| crystal | symmetry | lab value | method | volume [Å³ per atom] |
|---|---|---|---|---|
| SnO | P63cm | SnO (P4/nmm): volume = 17.48 Å³/atom (diffraction) | optB86b-vdW | 20.0 |
| PtYb | Cmcm, orthorhombic | PtYb (Pnma): volume = 20.63 Å³/atom (diffraction) | r2SCAN | 21.8 |
| Lu2O2Te | I4/mmm | - | r²SCAN+rVV10 | 17.8 |
| Fe2Na7O6 | P21/m, monoclinic | - | r2SCAN | 13.3 |
| CrHO6Si2 | C2, monoclinic | - | r²SCAN+U | 11.2 |
| Al2B2Na2O7 | P-3, trigonal | Al2B2Na2O7 (P-31c): volume = 11.78 Å³/atom (diffraction) | r²SCAN+rVV10 | 13.5 |
| Na3Mg2(CN2)2(N3)3 | C2/m | - | r²SCAN+rVV10 | 12.2 |
| LuCd2Al | Fm-3m | - | r2SCAN | 21.0 |
| Se2W | P63/mmc, hexagonal | volume = 20.26 Å³/atom (diffraction) | PBE | 24.3 |
| SrB2OF6 | C2/c | - | PBE | 12.3 |
| VOBr2 | Ama2 | - | r²SCAN+U+rVV10 | 21.3 |
| ScSi3Zr2 | Cmcm, orthorhombic | - | PBE | 17.8 |
| GeMnSc | P-62m, hexagonal | - | r2SCAN | 17.3 |
| BiHf2Ir2 | P4/mbm, tetragonal | - | PBE | 19.9 |
| CuS | R-3m, rhombohedral | CuS (P63/mmc): volume = 16.97 Å³/atom (diffraction) | r2SCAN | 17.4 |
| L12 Al3U | - | volume = 19.23 Å³/atom (diffraction) | PBE | 19.5 |